Computed values

La2RuCoO6 in Fm-3m was studied in DFT-HSE06, where its theoretical band gap equals 0.00 eV.

Within MEAM (force field), Pd in Fm-3m (at 7.5 GPa) is found to have a volume of 14.2 Å³/atom. When Pd (Fm-3m) at ambient pressure is measured, the volume is 14.71 Å³/atom (diffraction).